Simulation summary

formula, symmetry, system, functional, remark, result, experiment
tetragonal ordered AlAs0.5P0.5, P-4m2, on the lattice of Ga2AsP, PBE, without LO-TO splitting, highest phonon wavenumber at q = 0 (without LO–TO splitting) 400 cm⁻¹, -
PbSi4C5, I-4m2, -, PBE, -, V/N 12 Å3/atom, -
NbAs, I41md, -1% biaxial strain in the (110) plane, PBEsol, -, V/N 17 Å3/atom, unstrained NbAs (I41md): volume 17.39 Å³/atom (diffraction)
monoclinic NbVO5, Cc, +4.5% uniaxial strain along [001], PBE, doubtful, effective mass of electrons 1.54 m0, -
PbFCl-type BaFI, -, -, PBEsol, -, V/N 28 Å3/atom, volume 28.74 Å³/atom (diffraction)
tetragonal MgF2, -, +0.5% biaxial strain in the (001) plane, PBEsol, -, a-axis length 4.648 angstrom; c-axis length 3.046 angstrom; mass density 3.144 g/cc; average nearest-neighbour interatomic distance 1.993 angstrom; shortest bond length from F to its first coordination sphere 1.993 angstrom; longest F–neighbour distance in the first coordination sphere 1.998 angstrom, "unstrained MgF2 (tetragonal, P42/mnm): a = 4.623, c = 3.052 Å (298 K), density 3.177 g/cm³ (single crystal, 298 K)"
tetragonal TiTaC2, P4/mmm, on the lattice of VTaC2, r2SCAN+rVV10, -, density of electronic states g(E) within roughly 0.2 eV on either side of the Fermi level 0.266 states/eV per atom; average vF 7.464 10⁵ m/s, -
orthorhombic ZrAg5Sn2, Pmm2, -, r2SCAN, -, formation energy from the elements 0.0 eV/atom, -
O3-NaRhO2, -, +1.5% biaxial strain in the (0001) plane, MACE-MPA-0+D3(BJ) (machine-learned potential), -, E_strain 4.181 meV per atom; mean in-plane stress (negative in compression) 4.038 GPa, -
cubic Cu2Te, -, at 6 GPa, PBE, -, a-axis length 6.030 angstrom; mass density 7.718 g/cc; average nearest-neighbour interatomic distance 2.611 angstrom; shortest bond length from Cu to its first coordination sphere 2.611 angstrom; longest Cu–neighbour distance in the first coordination sphere 2.611 angstrom; volume change -6.879 %, "Cu2Te (anti-CaF2 type, Fm-3m) at ambient pressure: a = 6.11 Å; Cu2Te (hexagonal, P6/mmm) at ambient pressure: density 7.27 g/cm³"
Ga7AlP2As6, R3, -, PET-OMAD-S (machine-learned potential), -, formation energy from the elements -0.2 eV/atom, -
hexagonal MoN, P63mc, -, PBE, -, V/N 12 Å3/atom, -
ZrSnSe4, -, two-dimensional (2D) nanosheet, WC, -, work function 6.0 eV, -
orthorhombic ScFeRh, Imma, -3% biaxial strain in the (001) plane, PBE, -, a-axis length 4.678 angstrom; lattice constant b 5.224 angstrom; c-axis length 7.376 angstrom; mass density 7.506 g/cc; average nearest-neighbour interatomic distance 2.568 angstrom; shortest bond length from Fe to its first coordination sphere 2.339 angstrom, -
Mo2C, Pbcn, -0.5% biaxial strain in the (001) plane, MACE-MPA-0 (machine-learned potential), -, E_strain 0.945 meV per atom; mean in-plane stress (negative in compression) -2.415 GPa, -
4H-ZnS, P63mc, -, LDA, -, calculated energy band gap 2.4 eV, band gap 3.85 eV (4H)
AgCuAl, P3m1, +1.2% uniaxial strain along [0001], vdW-DF2, -, density of electronic states g(E) within roughly 0.2 eV on either side of the Fermi level 0.295 states/eV per atom; average vF 9.683 10⁵ m/s, -
monoclinic InLiSe, C2/m, at 4 GPa, r2SCAN, -, V/N 24 Å3/atom, -
monoclinic Se, C2/m, at 4.5 GPa, LDA, -, V/N 21 Å3/atom, "Se (P21/c) at ambient pressure: volume 28.47 Å³/atom (173 K, diffraction)"
HfGe2SiO8, Pm, -1.6% biaxial strain in the (001) plane, PBEsol, -, longest Hf–neighbour distance in the first coordination sphere 2.102 angstrom; out-of-plane strain ε⊥ for the (001) orientation 1.752 %, -
half-Heusler ZrPtGe, -, on the lattice of TiPtGe, PBE, without LO-TO splitting, highest phonon wavenumber at q = 0 (without LO–TO splitting) 247 cm⁻¹, -
orthorhombic BaDyMn2O6, Cmmm, -, PBE+U, -, a-axis length 7.758 angstrom; lattice constant b 7.963 angstrom; c-axis length 7.743 angstrom, -
CaIrO3-type Ga2O3, -, -, r2SCAN, doubtful: it includes the strain energy of another functional's geometry, energy per atom referenced to the R-3c structure 262.9 meV per atom, -
tetragonal MgCdGe2O4, P4mm, -, rev-vdW-DF2, -, effective mass of electrons 0.72 m0, -
monoclinic Co2PdNiGe4, Pm, -0.75% biaxial strain in the (001) plane, PBEsol, -, V/N 13 Å3/atom, -
B1 HfN, -, -, PBE, -, B0 270 GPa, bulk modulus 260 GPa
cubic CsRbPtCl6, F-43m, at 2 GPa, PBEsol, -, a-axis length 9.688 angstrom; mass density 4.574 g/cc; average nearest-neighbour interatomic distance 2.562 angstrom; shortest bond length from Cs to its first coordination sphere 3.427 angstrom; longest Cs–neighbour distance in the first coordination sphere 3.427 angstrom; volume change -10.41 %, -
trigonal EuSnNAs, P3m1, -, r2SCAN, -, magnetic moment per atom 1.8 μ_B/atom, -
Mo2SSe3, P-3m1, -, GFN1-xTB (tight binding), doubtful: it relaxed to a cell whose proportions differ from the given one's by over 8%, V/N 20 Å3/atom, -
tetragonal Ti2Mo2CN, I-4m2, +1.2% biaxial strain in the (100) plane, PBE, -, density of electronic states g(E) within roughly 0.2 eV on either side of the Fermi level 0.810 states/eV per atom; E_strain 4.044 meV per atom; mean in-plane stress (negative in compression) 4.289 GPa, -
Ga3AlN4, Pm, +3% shear strain between [010] and [001], PBEsol, -, effective mass of electrons 0.21 m0, -
monoclinic InGaAlP3, Cm, -1.6% biaxial strain in the (100) plane, PBE0@PBE, -, calculated Eg^dir 2.842 eV, -